{"compound": "MnCr5B4", "space_group": "P4/m, #83", "system": "non-spin-polarized", "method": "DFT-PBE", "formation energy [eV/atom]": -0.4}
{"compound": "SnMnO4", "space_group": "I4_1md, #109", "method": "r2SCAN+U", "formation energy [eV/atom]": -1.8}
{"compound": "Zr2CeSi2C", "space_group": "P4/mmm, #123", "method": "DFT-PBE", "formation energy [eV/atom]": -0.7}
{"compound": "LiCs3F4", "space_group": "I-43m, #217", "method": "DFT-r2SCAN", "formation energy [eV/atom]": -2.8}
{"compound": "CoGeO3", "space_group": "P-31c, #163", "method": "r2SCAN+U", "formation energy [eV/atom]": -1.6}
{"compound": "WMnO4", "space_group": "I4_1md, #109", "experimental value": "WMnO4 (monoclinic, P2/c): formation enthalpy -1305.8 kJ/mol (298 K)", "method": "r2SCAN+U", "formation energy [eV/atom]": -2.2}
{"compound": "FeCsH3", "space_group": "P6_3/mmc, #194", "method": "DFT-r2SCAN", "formation energy [eV/atom]": -0.1}
{"compound": "LiOCN", "space_group": "Cm, #8", "method": "r2SCAN+rVV10", "formation energy [eV/atom]": -1.1}
{"compound": "TlGd4O4Br", "space_group": "P42/mmc", "method": "DFT-r2SCAN", "formation energy [eV/atom]": -2.8}
{"compound": "Au2WSe4", "space_group": "I-42m", "method": "r2SCAN+rVV10", "formation energy [eV/atom]": -0.2}
{"compound": "CaCdSe2O6", "space_group": "R-3, #148", "method": "DFT-r2SCAN", "formation energy [eV/atom]": -1.4}
{"compound": "VCu2O4", "space_group": "I4_1/amd, #141", "system": "non-spin-polarized", "method": "DFT-r2SCAN", "formation energy [eV/atom]": -1.6}
{"compound": "TaSr2N3", "space_group": "C2/c, #15", "method": "DFT-r2SCAN", "formation energy [eV/atom]": -1.4}
{"compound": "In4IrCa", "space_group": "Pmma, #51", "method": "DFT-r2SCAN", "formation energy [eV/atom]": -0.5}
{"compound": "Ga4Cr", "space_group": "Im-3m, #229", "method": "DFT-r2SCAN", "formation energy [eV/atom]": -0.1}
{"compound": "PdCaSb", "space_group": "P6_3/mmc, #194", "method": "DFT-r2SCAN", "formation energy [eV/atom]": -0.9}
{"compound": "WTaYB6", "space_group": "P6mm, #183", "method": "DFT-PBE", "formation energy [eV/atom]": -0.5}
{"compound": "Zr2TaC2H2", "space_group": "R-3m", "method": "DFT-PBE", "formation energy [eV/atom]": -0.7}
{"compound": "TaAuNaTe3", "space_group": "P2_1/m, #11", "method": "DFT-r2SCAN", "formation energy [eV/atom]": -0.4}
{"compound": "AlPO4", "space_group": "P-3", "experimental value": "AlPO4 (phase not stated): formation enthalpy -2.9949 eV/atom (single crystal, 298 K)", "method": "r2SCAN+rVV10", "formation energy [eV/atom]": -2.8}
{"compound": "FeCl2", "space_group": "I-42d, #122", "experimental value": "FeCl2 (R-3m): formation enthalpy -341.8 kJ/mol (298 K, review of thermochemical data)", "method": "r2SCAN+U", "formation energy [eV/atom]": -1.1}
{"compound": "Be3AuTa2", "space_group": "P6_3/mmc, #194", "method": "DFT-r2SCAN", "formation energy [eV/atom]": -0.2}
{"compound": "VFeRbS4", "space_group": "I-4, #82", "method": "DFT-r2SCAN", "formation energy [eV/atom]": -1.0}
{"compound": "NiPt6Cu", "space_group": "Fm-3m", "method": "DFT-r2SCAN", "formation energy [eV/atom]": -0.1}